We ran r²SCAN+rVV10 on C10H10Cl2 (space group P21) and found that its band gap pressure coefficient is -131 meV/GPa, its theoretical volume deformation potential of the band gap aV is 1.62 eV, its theoretical logarithmic volume derivative of the minimum direct bandgap is 1.03 eV and its modulus of hydrostatic compression is 12.4 GPa.

We ran r²SCAN+U on Ca5Mn8O13 (space group R3m) and found that its band gap pressure coefficient is 23.0 meV/GPa, its theoretical volume deformation potential of the band gap aV is -3.27 eV, its theoretical logarithmic volume derivative of the minimum direct bandgap is -3.27 eV, its d ln M/d ln V is 0.09 and its modulus of hydrostatic compression is 142 GPa.

We ran r²SCAN+U+rVV10 on VOCl (space group Pmmn) and found that its band gap pressure coefficient is -12.0 meV/GPa, its theoretical volume deformation potential of the band gap aV is 0.38 eV, its theoretical logarithmic volume derivative of the minimum direct bandgap is 0.33 eV, its d ln M/d ln V is 0.05 and its modulus of hydrostatic compression is 31.4 GPa.

Measurements on BiOCl (P4/nmm) find a bulk modulus of 54 GPa (nanostructure, high-pressure X-ray diffraction). We ran r²SCAN+rVV10 on tetragonal BiOCl (space group P4/nmm) and found that its band gap pressure coefficient is 27.8 meV/GPa, its theoretical volume deformation potential of the band gap aV is -1.43 eV and its modulus of hydrostatic compression is 51.4 GPa.

We ran DFT (r2SCAN) on SrY2O4 (space group Fd-3m) and found that its band gap pressure coefficient is 39.7 meV/GPa, its theoretical volume deformation potential of the band gap aV is -4.62 eV, its theoretical logarithmic volume derivative of the minimum direct bandgap is -4.54 eV and its modulus of hydrostatic compression is 116 GPa.

When Ag5CuF8 (space group I-4) is calculated with DFT (r2SCAN), the band gap pressure coefficient is 0.2 meV/GPa, the theoretical volume deformation potential of the band gap aV is -0.01 eV, the d ln M/d ln V is 0.03 and the modulus of hydrostatic compression is 62.9 GPa.

Experiment gives KNbO3 (Amm2) a bulk modulus of 138 GPa (perovskite). When orthorhombic KNbO3 is calculated with DFT (r2SCAN), the band gap pressure coefficient is -42.3 meV/GPa, the theoretical volume deformation potential of the band gap aV is 5.08 eV, the theoretical logarithmic volume derivative of the minimum direct bandgap is 6.02 eV and the modulus of hydrostatic compression is 120 GPa.

We ran DFT (r2SCAN) on RbVO2(SO4) (space group P212121) and found that its band gap pressure coefficient is 32.1 meV/GPa, its theoretical volume deformation potential of the band gap aV is -0.85 eV, its theoretical logarithmic volume derivative of the minimum direct bandgap is -0.85 eV and its modulus of hydrostatic compression is 26.5 GPa.

When ordered Mg0.875Cd0.0625Zn0.0625O (space group P4/mmm) is calculated with DFT (r2SCAN), the band gap pressure coefficient is 33.7 meV/GPa, the theoretical volume deformation potential of the band gap aV is -5.59 eV and the modulus of hydrostatic compression is 166 GPa.

We ran r²SCAN+rVV10 on AuCN (space group P6mm) and found that its band gap pressure coefficient is -267 meV/GPa, its theoretical volume deformation potential of the band gap aV is 6.60 eV, its theoretical logarithmic volume derivative of the minimum direct bandgap is 6.17 eV and its modulus of hydrostatic compression is 24.7 GPa.

We ran r²SCAN+rVV10 on C6H6N2O3 (space group P-1) and found that its band gap pressure coefficient is -103 meV/GPa, its theoretical volume deformation potential of the band gap aV is 1.56 eV, its theoretical logarithmic volume derivative of the minimum direct bandgap is 1.28 eV and its modulus of hydrostatic compression is 15.1 GPa.

When In2Te5 (space group I4/m) is calculated with r²SCAN+rVV10, the band gap pressure coefficient is -152 meV/GPa, the theoretical volume deformation potential of the band gap aV is 3.25 eV, the theoretical logarithmic volume derivative of the minimum direct bandgap is 2.58 eV and the modulus of hydrostatic compression is 21.3 GPa.